Computed values

| Crystal | Space group | System | experiment | Method | Remark | Result |
|---|---|---|---|---|---|---|
| MgZnO2 | I-42d | - | MgZnO2 (alloy, P63mc): band gap = 4.5 eV (film) | evGW@r2SCAN | - | calculated smallest direct gap 5.097 eV |
| Fe1 Na1 O3 | R-3 | - | - | HSE06 | - | calculated smallest direct gap 2.648 eV; maximum local spin moment 2.811 μB |
| cubic GeTe | Fm-3m | at 4 GPa | - | HSE06 | doubtful: the result may have an error that comes from the set-up or the analysis | calculated smallest direct gap 0.290 eV |
| hexagonal mercury(II) oxide | - | uniaxial [11-20] strain of +2%, laterally clamped | - | HSE06+D3 | - | calculated smallest direct gap 2.865 eV; energy relative to the unstrained structure 0.504 meV per atom; uniaxial stress σ (positive in tension) 0.736 GPa |
| Cd1 Hg1 Te6 Zn4 | P3m1 | - | - | HLE16 | - | calculated smallest direct gap 1.086 eV |
| RbAuSe | Cmcm | -1% biaxial strain in the (001) plane | - | LDA | - | calculated smallest direct gap 1.859 eV |
| Li7 O6 V1 | R3 | - | - | PBE0 | - | calculated smallest direct gap 3.970 eV |
| chalcopyrite ZGP | - | - | smallest direct gap = 2.37 eV (chalcopyrite, 298 K) | WC | - | calculated smallest direct gap 1.294 eV |